ScNi4In8 (I4/mmm) by r2SCAN → atomic volume 18.2 Å³/atom
BiCrI6 (C2) by r2SCAN+U+rVV10 → atomic volume 39.2 Å³/atom
Hf2Mo3Cr (R-3m) by r2SCAN → atomic volume 17.3 Å³/atom
BaLaNiTe3 (Cmcm) by r2SCAN+rVV10 → atomic volume 32.7 Å³/atom
Ce2AsBr2 (P-3m1) by r2SCAN+rVV10 → atomic volume 31.4 Å³/atom
Ag2AlBS4 (I-4) by r2SCAN → atomic volume 18.6 Å³/atom
C6H18N16O6 (P-1) by r2SCAN+rVV10 → atomic volume 8.4 Å³/atom
Tl3TaSe3S (R3m) by r2SCAN+rVV10 → atomic volume 29.9 Å³/atom
Ba2AsSe4 (P2_1/m) by r2SCAN+rVV10 → atomic volume 30.1 Å³/atom
Sn5TeSe4 (I4) by r2SCAN+rVV10 → atomic volume 28.2 Å³/atom
MgRh2Zn3 (P21/m) by r2SCAN → atomic volume 14.1 Å³/atom
SrCu2Sb2 (C2/m) by r2SCAN → atomic volume 22.7 Å³/atom
Cs3KAg2As2 (Pm) by r2SCAN+rVV10 → atomic volume 34.2 Å³/atom
TlGaSb2O8 (Cmmm) by r2SCAN → atomic volume 11.9 Å³/atom
La2Rh3PtP4 (P-4m2) by r2SCAN → atomic volume 17.2 Å³/atom
YPd5Ge2 (Immm) by r2SCAN → atomic volume 17.0 Å³/atom
ZnNi2SbO6 (R3) by r2SCAN+U → atomic volume 10.4 Å³/atom
(NH4)2SO3·H2O (P2_1/c) by r2SCAN+rVV10 → atomic volume 8.9 Å³/atom; vs measured: volume 9.20 Å³/atom (diffraction)
Hf4FeAl (P4/mcc) by r2SCAN → atomic volume 19.4 Å³/atom
Pd8Ge2S (C2/m) by r2SCAN → atomic volume 15.0 Å³/atom
YSc2S (R3m) by r2SCAN → atomic volume 23.8 Å³/atom
Y3Rh2Au (P4/mmm) by r2SCAN → atomic volume 21.0 Å³/atom
LaBiTe (Pnma) by r2SCAN+rVV10 → atomic volume 32.7 Å³/atom
La3Cu3Ga (Cmcm) by r2SCAN → atomic volume 22.7 Å³/atom